Calculated properties

Q: What does r2SCAN meta-GGA give for Ni3Sn-type Sc<sub>3</sub>In?
A: The magnetic moment is 0.47 μB/atom.
Experiment gives it a saturation moment per atom of 0.03 μB.

Task: estimate the r2SCAN meta-GGA result for MnCuAl [Imma, #74].
Answer: elastic shear modulus 89 GPa and Young modulus 211 GPa

Q: What does r2SCAN+rVV10 give for La2PtO5 [P21/c]?
A: The magnetic moment is 0.00 μB/atom.

Q: What does r2SCAN+DMFT at 660 K with U = 6.5 eV, J = 0.84 eV and a fixed double counting give for Nb<sub>6</sub>Mn<sub>6</sub>BeSi<sub>5</sub> [P-62m, #189] (u: 6.5, j: 0.84, double counting: fixed, bands: r2scan, kelvin: 660)?
A: The magnetic-ion contribution to the states at the poorer edge of the DMFT gap (0 if there is no gap or a wide band sets it) is 0.00 %.

Q: What does r2SCAN meta-GGA give for the (010) K<sub>3</sub>SiTe<sub>3</sub> surface [C2/m, #12]?
A: The VBM depth below vacuum is 3.34 eV.

Task: estimate the r2SCAN meta-GGA result for Sr<sub>2</sub>Mg<sub>3</sub>O<sub>5</sub> [Pmmn, #59].
Answer: magnetic moment 0.00 μB/atom

Q: What does r2SCAN meta-GGA give for cubic GaV<sub>4</sub>S<sub>8</sub>?
A: The volume is 17.6 Å³ per atom.
In experiments on GaV4S8 (F-43m), the volume is 17.34 Å³/atom (diffraction).

Q: What does r2SCAN meta-GGA give for Zr2GeO6 [P-1]?
A: The density is 5.96 g/cc, the energy relative to competing phases is 29 meV/atom and the cohesive energy of the solid is 6.67 eV atom⁻¹.

Q: What does r2SCAN+U give for Ni2PdF6 [P42/mnm]?
A: The compression modulus is 115 GPa.

Q: What does HSE06 hybrid DFT give for perovskite potassium nickel trifluoride?
A: The enthalpy of formation is -2.70 eV atom⁻¹.

Q: What does r2SCAN meta-GGA give for NiGe3 [R-3m]?
A: The magnetic moment is 0.00 μB/atom.

Task: estimate the r2SCAN meta-GGA result for InZr3N5 [Cmc21].
Answer: enthalpy of formation -1.33 eV atom⁻¹

Task: estimate the r2SCAN+DMFT at 600 K with a fixed double counting, paramagnetic result for NbV2S [Cmcm].
Answer: paramagnetic DMFT band gap 0.0 eV, DFT+DMFT mass enhancement factor 1.21, Sommerfeld coefficient γ per formula unit from DMFT 10.4 mJ/(mol K²), maximum DMFT instantaneous local moment √⟨m_z²⟩ 1.81 Bohr magnetons and largest long-lived local moment of the paramagnet along a single axis from dynamical mean-field theory 0.15 Bohr magnetons

Task: estimate the r2SCAN+U result for NiAl<sub>2</sub>O<sub>3</sub>(O<sub>2</sub>) [C2/c, #15].
Answer: site magnetic moment (max.) 1.68 Bohr magnetons and energetic preference for ferromagnetism over the lowest-lying alternative ordering -11 meV per magnetic atom

Q: What does r2SCAN+rVV10 give for AlTiNS<sub>2</sub> [P-6m2, #187]?
A: The volume is 15.5 Å³ per atom.

Task: estimate the PBE0 result for K2NiF4-type strontium orthotitanate.
Answer: enthalpy of formation -3.19 eV atom⁻¹
As measured, Sr2TiO4 (I4/mmm) has a formation enthalpy of -3.387 eV/atom (298 K, Kubaschewski's thermochemical tables).